First-principles data

r2SCAN gives AlTi$_2$V$_2$S$_8$ in #44 a total magnetic moment per atom of 0.00 Bohr magnetons per atom. r2SCAN predicts that RbLiCdO2 in C2/m has an electron effective mass along [010] of 0.32 mₑ, a conduction-band effective mass 15° off the bc-plane normal of 0.37 mₑ and an electron effective mass in a direction tilted 15 degrees from the c axis of 0.52 mₑ. r2SCAN predicts that Ti$_3$Nb$_3$GeSi$_2$ in #189 has a Ti-3d N(E$_F$) per eV per Ti atom of 1.06, a Nb-4d N(E$_F$) per eV per Nb atom of 0.58, a Ge-4s N(E$_F$) per eV per Ge atom of 0.014, a Ge-4p N(E$_F$) per eV per Ge atom of 0.11 and a Si-3p N(E$_F$) per eV per Si atom of 0.072. r2SCAN predicts that NbNiIr in #194 has a Nb-4d N(E$_F$) per eV per Nb atom of 0.22, a Ni-3d N(E$_F$) per eV per Ni atom of 0.10 and an Ir-5d N(E$_F$) per eV per Ir atom of 0.20. r2SCAN gives MgSc2HfS6 in R3 a V$_{zz}$(Mg) of 0.177 ×10²¹ V/m², an EFG asymmetry parameter η at the Mg site of 0.00, a modulus of the magnesium nuclear quadrupole coupling e²Qq/h of 0.850 MHz, a highest ν$_{NQR}$(Mg) of 0.255 MHz, a V$_{zz}$(Hf) of -1.72 ×10²¹ V/m² and an EFG asymmetry parameter η at the Hf site of 0.00. r2SCAN+U gives CeY$_3$(BO$_3$)$_4$ in #155 a saturation magnetisation μ_0M_s of 0.046 T. r2SCAN gives Ti$_4$RhZn in #123 a Ti-3d N(E$_F$) per eV per Ti atom of 0.64, a Rh-4d N(E$_F$) per eV per Rh atom of 0.33 and a Zn-3d N(E$_F$) per eV per Zn atom of 0.015. r2SCAN gives YCr2C2 in Fddd a wavelength of the reflectance dip of 440 nm and a reflectivity at the dip of 36 %. r2SCAN+rVV10 predicts that In(NH$_3$)$_3$Cl$_3$ in #2 has an effective mass of holes in a direction inclined at 7° to [01$\bar{1}$] of 2.8 mₑ, an effective mass of holes in a direction inclined at 15° to [1$\bar{1}$$\bar{1}$] of 8.4 mₑ and an effective mass of holes at 12° to the a-axis of 35 mₑ. r2SCAN gives CaPdZn in C2/m a volume-specific absorption cross-section σ$_{abs}$/V of a small sphere in H₂O (400–700 nm) of 27 μm²/μm³ and a volume-specific absorption cross-section σ$_{abs}$/V of a small sphere in H₂O (700–1350 nm) of 5.8 μm²/μm³. GW (G0W0@r2SCAN) predicts that rhombohedral LaWN$_3$ has a calculated direct band gap of 2.13 eV, a quasiparticle weight at the valence band maximum of 0.75, a quasiparticle residue at the bottom of the conduction band of 0.78, a calculated electronic band gap E$_g$ with SOC included of 1.80 eV and a calculated lowest direct bandgap including spin-orbit interaction of 2.04 eV. Experimentally, LaWN3 (R3c) has a smallest direct gap of 2.2 eV (powder) and a band gap of 1.2 eV (powder). r2SCAN gives BaNiHfS$_3$ in #11 a bare plasma frequency ω$_{pl}$ of 1.09 eV, an RMS Fermi velocity of 2.71 ×10⁵ m/s, a bulk resistivity × electron mean free path of 126 ×10⁻¹⁶ Ω m², a minimum plasma frequency of 0.67 eV, a largest principal plasma frequency of 1.42 eV and a product of bulk resistivity and mean free path (ρ$_{0λ}$) along the optimal axis of 77.3 ×10⁻¹⁶ Ω m².